rVV10 gives ordered ScSi0.5Ge0.5Se3 (space group R3, rhombohedral) (ε_biax = -1.5% in the (0001) plane) a strain energy per atom of 3.993 meV atom⁻¹ and a mean in-plane stress (negative in compression) of -1.726 GPa.
r2SCAN predicts that ordered Hg0.25Mg0.5Zn0.25Se0.25Te0.75 (space group Amm2, orthorhombic) has a lattice constant a of 4.441 Å, a lattice parameter b of 8.960 Å, a lattice parameter c of 12.48 Å, a crystal density of 5.194 g/cm³ and a mean nearest-neighbour (NN) spacing of 2.669 Å.
r²SCAN+SOC predicts that W3N (space group P6322) has a calculated bandgap of 0.00 eV.
HSE06 predicts that Mg6PtAg (space group I4/mmm, tetragonal) has a calculated bandgap of 0.00 eV.
r²SCAN+SOC predicts that ordered ZnS0.25Se0.25Te0.5 (space group Cm, monoclinic) (under uniaxial strain of +3% in the [010] direction, other dimensions fixed) has a calculated bandgap of 0.58 eV.
PBEsol gives Sn3Si4C3 (space group R3m, rhombohedral) (remark: without LO-TO splitting) a highest phonon wavenumber at q = 0 (without LO–TO splitting) of 834 cm⁻¹.
PBEsol predicts that Li2ZnBr2Cl2 (space group Cmm2, orthorhombic) has a v_t (polycrystal) of 1.489 km/s and a Debye temperature derived from elastic moduli of 170.9 K.
PET-OMAD-S (machine-learned potential) gives Y3LuB4 (space group Cm, monoclinic) a bulk modulus of 74 GPa.
r2SCAN gives Ag2BiGaO4 (space group P-3m1, trigonal) a V/N of 14.7 A^3/atom.
HSE06 predicts that TaZr2SiC4 (space group P3m1, trigonal) (at p = 4.5 GPa) (remark: without LO-TO splitting) has a highest phonon wavenumber at q = 0 (without LO–TO splitting) of 826 cm⁻¹.
TM gives Ni3Cu (space group I4/mmm, tetragonal) an electronic density of states near the Fermi level (within about 0.2 eV) of 0.998 states/eV per atom, an average band velocity magnitude at E_F of 2.539 10⁵ m/s, a spin polarisation of the electronic states near the Fermi level of -64.90 % and a max. atomic spin moment m_s of 0.623 Bohr magnetons.
r²SCAN+D4 gives InGaAlP2As (space group Cm, monoclinic) a conduction-band effective mass of 0.14 m_0.
r2SCAN gives CuGa3As2Te2 (space group P-4m2, tetragonal) (ε_biax = +0.5% in the (110) plane) a strain energy per atom of 0.372 meV atom⁻¹ and a mean in-plane stress (negative in compression) of 0.477 GPa.
HSE06 gives SrYAu2Ga2 (space group P-3m1, trigonal) (remark: doubtful: it includes the strain energy of another functional's geometry) an E_form of -0.79 eV per atom.
optB88-vdW gives Li2Ba2ZrSeS4 (space group C2/m, monoclinic) (remark: doubtful: it includes the strain energy of another functional's geometry) an enthalpy of mixing ΔH_mix from the C2/m end members Li2Ba2ZrS5 and Li2Ba2ZrSe5 of 8.450 meV atom⁻¹.
AM05 gives YZrFeAl3 (space group R3m, rhombohedral) a calculated bandgap of 0.00 eV.
HISS gives SrZnWO5 (space group C2/c, monoclinic) a V/N of 13.5 A^3/atom.
TASK gives Al4PAsSb2 (space group P3m1) (remark: doubtful) a conduction-band effective mass of 0.37 m_0.
PET-OMat-S (machine-learned potential) predicts that NbTiCN (space group R3m, rhombohedral) (at p = 7.5 GPa) has a V/N of 10.3 A^3/atom.
revPBE0+SOC gives ordered W0.25Mo0.75SeTe (space group P3m1, trigonal) a calculated bandgap of 1.14 eV.
r2SCAN gives Ca2InSbO6 (space group C2/m, monoclinic) (ε_biax = +1.6% in the (100) plane) a lattice constant a of 9.678 Å, a lattice parameter b of 5.739 Å, a lattice parameter c of 5.712 Å, a crystal density of 5.316 g/cm³, a mean nearest-neighbour (NN) spacing of 2.078 Å and a shortest center-to-vertex distance in the O coordination polyhedron of 1.987 Å.
r2SCAN predicts that B19 TiPt has a V/N of 15.4 A^3/atom. Experimentally, TiPt (Pm-3m) has a volume of 16.26 Å³/atom (diffraction).
HSE06 predicts that GaAl2PSb2 (space group P3m1, trigonal) (ε_biax = +2.4% in the (0001) plane) has a calculated bandgap of 0.18 eV.
r2SCAN predicts that Zr2PtPdAl2 (space group P-6m2, hexagonal) has a C33 of 141.9 GPa, a C44 of 37.59 GPa, a direction-averaged Drude plasma frequency of 5.150 eV, a basal-plane Drude plasma energy ħω_p of 3.398 eV, a c-axis Drude plasma frequency of 7.515 eV and a direction-averaged ρλ of 10.65 10⁻¹⁶ Ω m².
r2SCAN gives ordered Na1.5Li0.5SrO2 (space group Cm, monoclinic) a calculated bandgap of 3.51 eV.
PBEsol predicts that IrCuAl2 (space group P-6m2, hexagonal) (same cell size and shape as NiCuAl2) has a lowest optical phonon frequency at Γ (imaginary shown as negative) of 94.46 cm⁻¹, an e-ph resistivity at 300 K (I ∥ ab) of 17.20 μΩ cm, a phonon-induced electrical resistivity in the c direction at 300 K of 8.545 μΩ cm, an electron-phonon coupling constant λ of 0.575 and an electronic mean free path ℓ at 300 K of 7.140 nm.
vdW-DF-C09 predicts that MnFe2ZnN (space group P4/mmm) (+1% biaxial strain in the (110) plane) has a magnetic moment of 1.36 μB/atom.
PET-OMAD-S (machine-learned potential) predicts that RhSn2 (space group Fm-3m, cubic) (remark: without LO-TO splitting) has a highest phonon wavenumber at q = 0 (without LO–TO splitting) of 161 cm⁻¹.
r2SCAN gives NiPtF6 (space group R-3) (remark: without LO-TO splitting) a highest phonon wavenumber at q = 0 (without LO–TO splitting) of 587 cm⁻¹.
HSE06 gives Ag2SnSb (space group R3m, rhombohedral) (remark: doubtful: it includes the strain energy of another functional's geometry) an E_form of 0.12 eV per atom.
PBEsol predicts that CaZnSn (space group P6_3mc, hexagonal) (at p = 0.5 GPa) has an electronic density of states near the Fermi level (within about 0.2 eV) of 0.121 states/eV per atom.
PBEsol+DMFT gives fluorite-type CoSi2 (space group Fm-3m) (-1% biaxial strain in the (111) plane) a maximum dynamically screened moment of a d shell in the paramagnetic state of 0.000 Bohr magnetons, a max. d-shell μ_inst of 1.268 Bohr magnetons and a quasiparticle mass enhancement of 1.103.